Calculated properties

formula; space group; method; remark; calculated energy band gap [eV]; observed
CaKBO3; C2/c; r²SCAN0; -; 6.31; -
scheelite WCaO4; -; DD-RSH-CAM with spin-orbit coupling; -; 7.25; -
TiCs2Ge3O9; P6_3/m; HSE06; -; 4.99; -
ScAlB2O6; R-3; DD-r²SCANH; -; 8.13; -
ordered Hf0.5Zr0.5Pt3; P4/mmm; r2SCAN; -; 0.00; -
chalcopyrite AlCuSe2; I-42d; an optimally tuned hybrid with spin-orbit coupling; -; 2.56; band gap 2.7 eV (chalcopyrite, 298 K)
ZnAg2SiO4; Pc; DD-r²SCANH with spin-orbit coupling; -; 3.19; -
Cr2Sc4O9; P-3c1; HSE06; -; 4.80; -
wurtzite LaN; P6_3mc; HSE06; -; 2.17; -
Bi24Sb2O41; P222; HSE06; -; 2.67; -
FeAs2S4; Pnma; HSE06; -; 1.48; -
Hg2AgBS4; Pmn2_1; HSE06; -; 1.64; -
InGeSe; R-3m; HSE06; -; 0.75; -
MoTaCa2O6; P2_1/m; r2SCAN; -; 1.23; -
Cs2BaTe2O6; R-3m; HSE06; -; 4.73; -
Al9Pt3Ca2; Cmcm; r2SCAN; -; 0.00; -
ordered Mg0.75Zn0.25Se; Pmn2_1; r²SCANh; -; 3.53; -
PbTeO3; P4_1; r²SCANh; -; 3.87; -
PbPo; Fm-3m; HSE06; without spin-orbit coupling; 0.65; -
Ba2OTe; P4/nmm; G0W0 with spin-orbit coupling; -; 1.84; optical gap 3.0 eV (approximate value)
ScYSe3; Pnma; DD-RSH-CAM with spin-orbit coupling; -; 2.28; -
orthorhombic perovskite HfCaO3; -; HSE06; -; 6.17; -
ZrMgO3; R3c; DD-r²SCANH with spin-orbit coupling; -; 7.60; -
CsCu5Se3; Pmma; r2SCAN; -; 0.37; band gap 1.4 eV (optical absorption)